Computed values

* Pb2TeSe4S2 (C2): r²SCAN+rVV10 average Pb-site bond length (6 nearest neighbors) 2.932 angstrom
* CaMgBiI (R-3m): DD-RSH-CAM computed E_g^dir 2.627 eV
* Z-phase TaCrN (P4/nmm): r²SCAN+rVV10 density of electronic states g(E) within roughly 0.2 eV on either side of the Fermi level 0.347 states/eV per atom
* monoclinic InAl3Sb2As2 (Cm): SOGGA (remark: doubtful: it includes the strain energy of another functional's geometry) heat of formation -0.1 eV per atom
* cubic Be3MgTe4 (P-43m): PET-OMAD-S (machine-learned potential) (remark: without LO-TO splitting) top zone-centre optical mode 485 cm^-1
* orthorhombic CsPbBr3 (cesium lead bromide) (Cmcm), +3.6% biaxial strain in the (010) plane: HISS+SOC computed bandgap 2.8 eV
* tetragonal VNb2CN2 (I4/mmm): MACE-MPA-0 (machine-learned potential) lowest optical phonon frequency at Γ (imaginary shown as negative) 92.74 cm^-1
* trigonal Pt3CuAl2 (P3m1): PBEsol density of electronic states g(E) within roughly 0.2 eV on either side of the Fermi level 0.482 states/eV per atom, shear modulus (VRH average) 52.40 GPa, Hill-averaged Young's modulus 143.4 GPa, C11 254.8 GPa, C12 140.6 GPa, C13 129.6 GPa
* tetragonal MgCd5Ir4Ag2 (I4/mmm): PBEsol computed bandgap 0.0 eV
* LaScO3 (R3c), on the lattice of YScO3: HSE06 computed E_g^dir 6.133 eV [expt.: unstrained LaScO3 (Pnma): band gap = 6.0 eV (onset of optical conductivity)]
* tetragonal Hg3SeTe2 (I-4m2): r2SCAN lowest optical phonon frequency at Γ (imaginary shown as negative) 15.17 cm^-1
* tetragonal Sc2BiO2 (I4/mmm): PBEsol+SOC density of electronic states g(E) within roughly 0.2 eV on either side of the Fermi level 0.123 states/eV per atom
* rhombohedral Fe2Ni2Al (R-3m): HSE12s density of electronic states g(E) within roughly 0.2 eV on either side of the Fermi level 0.332 states/eV per atom, spin polarization near the Fermi level -41.50 %, largest local spin magnetic moment μ_spin 3.406 μ_B
* orthorhombic Sn2PbSi5 (Cmm2): PET-OMAD-S (machine-learned potential) heat of formation 0.2 eV per atom
* orthorhombic Cs3Na3H4F2 (Amm2): r2SCAN (remark: doubtful: the cell and its end members may not have kept one structure) formation energy referenced to the I4/mmm phases of Cs3H2F and Na3H2F 139.3 meV per atom
* tetragonal SnSe2 (tin diselenide) (I-42d), -3% uniaxial strain along [110]: DD-RSH-CAM computed E_g^dir 2.647 eV [expt.: unstrained SnSe2 (CdI2 type (C6), P-3m1): smallest direct gap = 1.62 eV (direct transition, optical absorption)]
* orthorhombic NbMo2Cu (Ama2): PBEsol ρ 9.703 g/cc, mean NN distance 2.525 angstrom, cell length a 4.923 angstrom, b 6.956 angstrom, cell length c 6.964 angstrom, average Cu-site bond length (12 nearest neighbors) 2.751 angstrom
* rhombohedral YCuSe2 (R-3m): LDA V/N 27 Å³/atom
* cubic LiCdBi (F-43m): PBEsol heat of formation -0.3 eV per atom
* Ag2CdTiTe4 (I-42m): PBEsol V/N 31 Å³/atom
* cubic MgZrIrCo (F-43m), -1.5% biaxial strain in the (110) plane: MN15-L density of electronic states g(E) within roughly 0.2 eV on either side of the Fermi level 0.312 states/eV per atom, mean magnitude of the group velocity on the Fermi surface 3.581 10⁵ m/s
* tetragonal Hf4PtRh (P4/mmm): r2SCAN V/N 19 Å³/atom
* CaScTaPt2 (I-4m2): optB88-vdW density of electronic states g(E) within roughly 0.2 eV on either side of the Fermi level 0.602 states/eV per atom
* tetragonal Pd2InHf (P4/mmm): r2SCAN computed bandgap 0.0 eV [expt.: Pd2InHf (Heusler, Fm-3m): band gap = 0 eV (a metal, no gap)]